{"formula": "Ba2MgPt3Ga4", "sg": "P-4m2", "xc": "r2SCAN meta-GGA", "width of hyperbolic range [eV]": 0.00, "mean interband ε2 from 800 to 2500 nm": 34}
{"formula": "tetragonal HfO3Sr", "sg": "P4/mbm", "xc": "r2SCAN meta-GGA", "calculated least direct gap [eV]": 4.42, "calculated band gap with spin-orbit coupling [eV]": 4.22, "observed": "HfO3Sr (Pnma): band gap 6.1 eV (film, spectroscopic ellipsometry); HfO3Sr (cubic perovskite, Pm-3m): band gap 6.1 eV"}
{"formula": "Li8NbO6", "sg": "P-1", "xc": "r²SCAN shifted to the HSE06 gap", "calculated onset above band gap [eV]": 0.10, "onset of direct absorption at 10 per μm [eV]": 6.08, "direct absorption at 589 nm [per μm]": 3.1, "efficiency of an ideal solar cell 0.5 μm thick by direct absorption [%]": 13.2}
{"formula": "rhombohedral AgS2Sc", "sg": "R3m", "xc": "r2SCAN meta-GGA", "electron mass (in the ab plane) [m_e]": 0.66, "electron mass (along c) [m_e]": 1.9}